| Formula | Space group | System | observed | Method | Remark | Result |
|---|---|---|---|---|---|---|
| WCo2 | P-3m1 | - | - | EAM (force field) | - | average volume per atom 13.5 Å3/atom |
| HfTi2Nb2N5 | R-3m | -2.4% uniaxial deformation along [11-20] | - | PET-MAD-S 1.6 (machine-learned potential) | - | average volume per atom 10.4 Å3/atom |
| TiPt7Si5Ge3 | Pm | - | - | DFT (PBEsol) | - | min. Pt–1NN distance 2.382 Å; d_max from Pt to its first coordination shell 3.098 Å |
| ScLaBiFeO6 | R3 | (0001) biaxial strain, ε_∥ = +2.4%, ε_⊥ = 0 | - | DFT (PBEsol) | - | mean nearest-neighbour (NN) spacing 2.095 Å; min. O–1NN distance 1.956 Å; d_max from O to its first coordination shell 2.422 Å |
| Pd | Fm-3m | - | volume 14.71 Å³/atom (diffraction) | DFT (PBEsol) | - | average volume per atom 14.5 Å3/atom |
| W2Se3Te | P3m1 | -1% biaxial strain in the (0001) plane | - | PBE+D3(BJ) | - | perpendicular strain ε_⊥ along the (0001) normal 0.401 % |
| PdAgCuIn | P3m1 | - | - | PET-OMat-S (machine-learned potential) | - | average volume per atom 17.3 Å3/atom |
| Mn2CrO4 | C2/c | - | - | DFT (r2SCAN) | - | ΔE_f -2.23 eV/atom |
| TiWRu2 | P4/mmm | - | - | DFT (PBE) | - | cell length a 2.985 Å; lattice constant c 6.633 Å; mass per unit volume 12.19 g/cm³; mean nearest-neighbour (NN) spacing 2.652 Å |
| 1T-stannic selenide | P-3m1 | -3% uniaxial deformation along [1-100] | unstrained SnSe2 (P-3m1): band gap 1.21 eV (300 K, piezoreflectance) | HSE06@PBE | - | computed bandgap energy 0.77 eV |
| ordered Hf0.5Zr0.5SSe | Cm | +1.5% uniaxial deformation along [001] | - | hybrid DFT (HSE06) | - | computed bandgap energy 1.18 eV |
| SrCaTi2O6 | Cmmm | +1% biaxial strain in the (001) plane | - | PBEsol+U | - | computed minimum direct energy gap 2.471 eV |
| HfWO5 | I4mm | - | - | DFT (r2SCAN) | - | computed bandgap energy 1.84 eV |
| Hf2NCl | P-6m2 | - | - | PET-OMat-S (machine-learned potential) | - | VRH shear modulus G 77.19 GPa; Hill-averaged Young's modulus 192.0 GPa; C11 310.3 GPa; C12 89.15 GPa; C13 47.53 GPa; C33 182.9 GPa |
| trinickel aluminide | Fm-3m | at 6 GPa | - | EAM (force field) | without LO-TO splitting | top zone-centre optical mode 369 1/cm |
| HfPtS2Se2 | - | isolated sheet | - | PBE0@PBE | - | computed minimum direct energy gap 2.549 eV |
| InAl2P3 | P3m1 | - | - | PBE+D3(BJ) | - | conduction-band effective mass 0.36 m_0 |
| H2FeO2 | - | isolated sheet, biaxially strained in plane by +1% | - | DFT (LDA) | - | vacuum work function 1.42 eV |
| Cd5HgS2Se4 | P3m1 | - | - | WC | doubtful: the gap is so narrow that the bands may be crossed or inverted | computed minimum direct energy gap 0.131 eV |
| ScBa2BiO6 | P4/mmm | - | - | DFT (PBEsol) | - | computed bandgap energy 0.00 eV |
| sinoite (disilicon dinitride oxide) | - | +1% uniaxial deformation along [100] | - | PBE+D3(BJ) | - | computed minimum direct energy gap 4.848 eV |
| ordered In0.5Al0.5P0.5Sb0.5 | Pmm2 | - | - | PET-OMAD-S (machine-learned potential) | - | average volume per atom 26.9 Å3/atom |
| CoFeN2 | P-4m2 | - | - | DFT (PBEsol) | - | average volume per atom 9.2 Å3/atom |
| Ba2ZrSnO6 | Fm-3m | +1.5% uniaxial deformation along [111] | - | rigid-ion Morse (force field) | - | strain energy E_s 2.278 meV/atom; uniaxial tensile stress (negative in compression) 3.380 GPa |
| Co4NiSi10 | Immm | at 2 GPa | - | DFT (LDA) | - | average volume per atom 12.1 Å3/atom |
| Ti4AlSiC2 | Pm | at 5 GPa | - | DFT (r2SCAN) | - | mean density of states in a window of roughly ±0.2 eV centred on E_F 0.381 states/eV per atom |
| Li2CuBr3 | P-3m1 | - | - | DFT (PBEsol) | - | average volume per atom 19.5 Å3/atom |
| IrCu2Al3 | Fmm2 | at 6 GPa | - | DFT (PBEsol) | - | mean density of states in a window of roughly ±0.2 eV centred on E_F 0.312 states/eV per atom |
| InBP2 | P-4m2 | - | - | PBEsol+D3(BJ) | - | average volume per atom 17.1 Å3/atom |
| TiW2VSi4 | Pmm2 | - | - | PET-MAD-S 1.6 (machine-learned potential) | doubtful: it relaxed to a cell whose proportions differ from the given one's by over 8% | average volume per atom 14.8 Å3/atom |
| Zr3Ag3Au2 | Pmm2 | - | - | PET-OMat-S (machine-learned potential) | - | lowest zone-center optical phonon frequency (negative if imaginary) -54.49 1/cm |
| matlockite-type BaFCl | P4/nmm | (001) biaxial strain, ε_∥ = +2.4%, ε_⊥ = 0 | - | DFT (PBE) | - | strain energy E_s 6.289 meV/atom; mean biaxial stress (tension positive) 1.924 GPa |